Q: What does DFT-PBEsol give for AuMn in Pm-3m (remark: not the ground state)?
A: The calculated density is 13.31 g/cm^3, the mean distance to the closest neighbouring atom is 2.733 Å, the unit-cell edge length a is 3.155 Å and the average Mn-site bond length (8 nearest neighbors) is 2.733 Å.
In the lab, it shows a = 3.255 Å (β, CsCl type).

Task: estimate the PBE0 result for TlInClBr in P4mm (+2% uniaxial strain along [001]).
Answer: calculated band gap 3.16 eV

Task: estimate the DFT-PBE result for hexagonal ordered Si$_{0.5}$Ge$_{0.5}$ in P6$_3$/mmc.
Answer: N(E) within ~0.2 eV of E$_F$ 0.371 states/eV per atom and energy difference ΔE with respect to the I$\bar{4}$m2 phase 330.1 meV per atom

Q: What does PET-OMAD-S+D3(BJ) (machine-learned potential) give for SiS2 in P21/c?
A: The energy difference ΔE with respect to the Ibam phase is -16.04 meV per atom.

Q: What does DFT-PBE give for tetragonal Hf$_2$ZrSnS$_8$ in I$\bar{4}$2m?
A: The ΔH$_f$ is -1.10 eV/atom.

Q: What does DFT-PBE give for orthorhombic ordered Ge$_{0.8}$Si$_{0.2}$ in Imma (-1% (010) biaxial strain)?
A: The volume is 22.9 Å³/atom.

Task: estimate the DFT-PBEsol result for a 2D sheet of ordered W$_{0.5}$Mo$_{0.5}$Te$_2$.
Answer: mean in-plane stiffness (2D Young's modulus) 91.68 N/m

Task: estimate the DFT (LDA) result for a 2D sheet of TiPTe$_3$ (remark: doubtful).
Answer: work function 4.39 eV

Q: What does DFT-PBE give for AuAlN2 in R3m (remark: without LO-TO splitting)?
A: The ω$_{max}$(Γ) is 669 cm-1.

Task: estimate the DFT-PBE result for w-BN in P6$_3$mc (at 8 GPa).
Answer: lowest ω$_{opt}$(Γ) (< 0 if imaginary) 476.4 cm-1, ⟨ε$_∞$⟩ 4.535, long-wavelength index of refraction (isotropic average) 2.130 and birefringence n$_∥$ − n$_⊥$ relative to the optic axis 0.037
In the lab, BN (4-coordinated) at ambient pressure shows a refractive index of 2.117 (at 589 nm). In the lab, BN (cubic) at ambient pressure shows an electronic permittivity of 4.5 (polycrystal, 298 K, hot-pressed compact of crystallites, infrared reflectivity oscillator analysis). In the lab, BN (hexagonal layered (hBN), P63/mmc) at ambient pressure shows a size of the birefringence of 0.9 (single crystal, at 250 nm, optically negative, imaging spectroscopic ellipsometry).

Q: What does DFT (LDA) give for cubic Ge$_2$ZrTiO$_6$ in Fm$\bar{3}$m (remark: doubtful: it includes the strain energy of another functional's geometry)?
A: The ΔH$_f$ is -2.30 eV/atom.

Q: What does DFT-PBE give for rhombohedral perovskite CsGeCl$_3$ (+1.5% (0001) biaxial strain) (remark: doubtful)?
A: The ⟨ε$_∞$⟩ is 3.581 and the long-wavelength index of refraction (isotropic average) is 1.892.

Q: What does HSE06@PBE give for trigonal MgGeO$_2$ in P3m1?
A: The calculated E$_g$^dir is 2.116 eV.

Q: What does MACE-MPA-0+D3(BJ) (machine-learned potential) give for rhombohedral MgGeO$_3$ in R32?
A: The bulk modulus B$_0$ is 173 GPa.
As measured, MgGeO3 (R-3) has a bulk modulus of 180 GPa (single crystal, high-pressure single-crystal X-ray diffraction).

Task: estimate the DFT-r2SCAN result for ZrN in P63/mmc (-1% uniaxial strain along [1-100]) (remark: without LO-TO splitting).
Answer: ω$_{max}$(Γ) 623 cm-1

Q: What does DFT-PBE give for rhombohedral LiAsF$_6$ in R$\bar{3}$ (+1% (10$\bar{1}$0) biaxial strain)?
A: The volume is 13.0 Å³/atom.

Q: What does DFT (LDA) give for rhombohedral Ba$_2$LaSbO$_6$ in R$\bar{3}$ (+2% (0001) biaxial strain)?
A: The E$_{strained}$ − E$_{unstrained}$ is 8.338 meV per atom and the mean in-plane stress (negative in compression) is 4.478 GPa.

Q: What does DFT-PBE give for orthorhombic BaCaTi$_2$O$_6$ in Amm2 (remark: doubtful: it includes the strain energy of another functional's geometry)?
A: The ΔH$_f$ is -3.06 eV/atom.

Task: estimate the DFT (LDA) result for rhombohedral ordered ZnS$_{0.5}$Te$_{0.5}$ in R3m.
Answer: Hill shear modulus 29.87 GPa, Young's modulus (Voigt–Reuss–Hill average) 77.84 GPa, c$_{11}$ 111.2 GPa, c$_{12}$ 43.47 GPa and c$_{13}$ 39.54 GPa

Task: estimate the SevenNet-l3i5 (machine-learned potential) result for Sn4ZrGe3 in P3m1 (remark: without LO-TO splitting).
Answer: ω$_{max}$(Γ) 239 cm-1

Task: estimate the HSE06@PBE result for fluorite CdF2 in Fm-3m (-1.2% biaxial strain in the (001) plane).
Answer: calculated E$_g$^dir 5.614 eV
In experiments on unstrained CdF2 (Fm-3m), the smallest direct gap is 8.7 eV.

Q: What does DFT-r2SCAN give for orthorhombic CuTa in Cmcm?
A: The N(E) within ~0.2 eV of E$_F$ is 0.661 states/eV per atom.

Q: What does DFT (LDA) give for ZnCuO2 in P4/mmm (on the lattice of ZnCdO2)?
A: The magnetic moment is 0.00 μB per atom.

Task: estimate the DFT-PBE result for rhombohedral Pb$_3$CdSSe$_3$ in R3m.
Answer: calculated E$_g$^dir 0.430 eV